With PBEsol, we obtain for cubic RbZnF3 a polycrystalline shear modulus in the Voigt-Reuss-Hill approximation of 37.84 GPa, an isotropic Young's modulus in the Voigt–Reuss–Hill (VRH) scheme of 97.95 GPa, a C11 of 128.5 GPa, a C12 of 54.69 GPa and a C44 of 38.50 GPa.
With PBEsol, we obtain for B1 SrO (ε_biax = +1% in the (111) plane) a harmonic average of the effective mass of holes over crystal directions of 0.805 mₑ, a strain energy per atom of 1.776 meV per atom and a mean in-plane normal stress in the tension-positive convention of 1.801 GPa.
Calculations on InGaN2 [#156] with PBEsol yield a density of 6.586 g/cm^3, an average distance from each atom to its closest neighbor of 1.993 angstrom, a cell parameter a of 3.354 angstrom, a cell parameter along the c axis of 5.501 angstrom and an average Ga-site bond length (4 nearest neighbors) of 1.998 angstrom.
With PBEsol, we obtain for tetragonal TiH2 a volume per atom of 7 Å^3/atom. As measured, it has a volume of 7.25 Å³/atom (diffraction).
With PBEsol, we obtain for Li2ClF [P4/mmm] a volume per atom of 13 Å^3/atom.
Calculations on TiSiC2 [#160] ((0001) plane strained biaxially by +1.5%, remaining dimensions unchanged) with PBE yield a calculated minimum direct energy gap of 1.393 eV.
Calculations on B1 PbS with PBEsol yield a density of 7.732 g/cm^3, an average distance from each atom to its closest neighbor of 2.951 angstrom, a cell parameter a of 5.901 angstrom and an average Pb-site bond length (6 nearest neighbors) of 2.951 angstrom. In the lab, it shows a density of 7.6 g/cm³ (rock salt, 300 K) and a = 5.924 Å (galena).
With PBEsol, we obtain for B3As2Sb [#119] a polycrystalline shear modulus in the Voigt-Reuss-Hill approximation of 108.8 GPa, an isotropic Young's modulus in the Voigt–Reuss–Hill (VRH) scheme of 253.6 GPa, a C11 of 283.3 GPa, a C12 of 24.89 GPa and a C13 of 69.41 GPa.
With r2SCAN, we obtain for TiMo2B6 [#166] a volume per atom of 9 Å^3/atom.
Calculations on MgCNi3 [#221] (ε_biax = -1% in the (001) plane) with PBE yield a volume per atom of 11 Å^3/atom.
With PET-OMat-S (machine-learned potential), we obtain for W2N [#141] (remark: without LO-TO splitting) a highest optical phonon frequency at Γ of 510 1/cm.
Calculations on TiCu2Al [P4mm] with WC yield a formation energy of -0.2 eV per atom.
With r2SCAN, we obtain for WTaGe2Si2 [P4mm] a ν_VRH of 0.169, a v_L (polycrystal) of 6.204 km s⁻¹, an isotropic aggregate V_S of 3.915 km s⁻¹ and a θ_D^el of 523.2 K.
Calculations on half-Heusler LiAlGe with PET-OMAD-S (machine-learned potential) yield a volume per atom of 18 Å^3/atom. In experiments on it, the volume is 17.81 Å³/atom (293 K, diffraction).
Calculations on WIr2Cu [P4/mmm] with r2SCAN yield a mean ρ_0 × λ over crystal directions of 6.117 10⁻¹⁶ Ω m², a (ρλ)_ab of 5.346 10⁻¹⁶ Ω m², a product of resistivity and electron mean free path along the c direction of 8.598 10⁻¹⁶ Ω m², a ν_VRH of 0.295, a v_L (polycrystal) of 4.956 km s⁻¹ and an isotropic aggregate V_S of 2.672 km s⁻¹.
With PBEsol, we obtain for Ta2Ag [P-3m1] a lowest zone-center optical phonon frequency (negative if imaginary) of -29.48 1/cm.
With HSEsol, we obtain for rock-salt KBr a calculated minimum direct energy gap of 5.572 eV. Measurements on it find an optical gap of 6.7 eV (lowest absorption peak).
Calculations on anti-NiAs-type NbN ((0001) plane strained biaxially by +2%, remaining dimensions unchanged) with r2SCAN (remark: without LO-TO splitting) yield a highest optical phonon frequency at Γ of 630 1/cm.
With PBE+D3(BJ), we obtain for Ba4Se3S [Pm-3m] a harmonic average of the effective mass of holes over crystal directions of 0.425 mₑ.
With PBEsol, we obtain for rock-salt ZrC [#225] ((001) plane strained biaxially by +2.25%, remaining dimensions unchanged) an average distance from each atom to its closest neighbor of 2.334 angstrom, a minimum distance from C to its nearest neighbors of 2.334 angstrom and a longest C–X distance (X = first-shell neighbor) of 2.387 angstrom.
Calculations on α-B [#166] (ε_biax = -2% in the (0001) plane) with optB86b-vdW (remark: doubtful) yield a CBM effective mass of 0.69 mₑ. Experimentally, unstrained B (β-rhombohedral, R-3m) has an electron mass of 4.5 m_e.
Calculations on ZrTiN2 [#123] with PBEsol yield an incompressibility of 276 GPa.
With r2SCAN, we obtain for YGa2 [#191] (ε_biax = +3.6% in the (0001) plane) a density of states N(E) averaged over approximately E_F ± 0.2 eV of 0.400 states/eV per atom, a mean Fermi speed of 6.887 10⁵ m/s, a direction-averaged Drude plasma frequency of 5.092 eV, a Drude plasma frequency for light polarized in the basal plane of 4.847 eV, an intraband plasma frequency ω_p (E ∥ c) of 5.551 eV and a mean ρ_0 × λ over crystal directions of 13.74 10⁻¹⁶ Ω m².
Calculations on HfSiC2 [#156] (ε_biax = +0.8% in the (0001) plane) with PBEsol (remark: doubtful) yield a harmonic average of the effective mass of holes over crystal directions of 1.673 mₑ.